Calculated properties

| compound | space group | case | expt. | method | remark | result |
|---|---|---|---|---|---|---|
| WHfCAl | R3m | on the lattice of WTiCAl | - | GGA-PBE | - | N(E) within ~0.2 eV of E_F 0.475 states/eV per atom; average v_F 3.897 10⁵ m/s |
| dicobalt arsenide (Co₂As) | P4/nmm | - | - | r²SCAN | - | N(E) within ~0.2 eV of E_F 0.662 states/eV per atom; spin polarization near the Fermi level -60.39 %; maximum local spin moment 1.409 μ_B |
| trigonal elemental selenium | P3₁21 | - | volume 27.26 Å³/atom (diffraction) | PET-OMAD-S (machine-learned potential) | doubtful: it relaxed to a cell whose proportions differ from the given one's by over 8% | volume 24.0 Å^3/atom |
| Eu₂Os₂RuGa₁₀ | P4/mbm | - | - | PBE+U | - | volume 17.9 Å^3/atom |
| HgCdO2 | R3m | - | - | GGA-PBEsol | - | volumetric mass density 8.422 g/cc; average nearest-neighbour interatomic distance 2.208 angstrom; unit-cell parameter a 3.631 angstrom; c 17.87 angstrom; average Cd-site bond length (4 nearest neighbors) 2.200 angstrom |
| Cu₂Cd₃P₁₀ | R3m | under uniaxial strain of +0.5% in the [11̄00] direction | - | GGA-PBEsol | - | volume 18.9 Å^3/atom |
| ZrSn₂HfO₈ | I4̄ | - | - | HSE06@PBE | - | calculated direct band gap 4.611 eV |
| GaAl₅P₃As₃ | Cm | - | - | GFN1-xTB (tight binding) | - | K_0 67 GPa |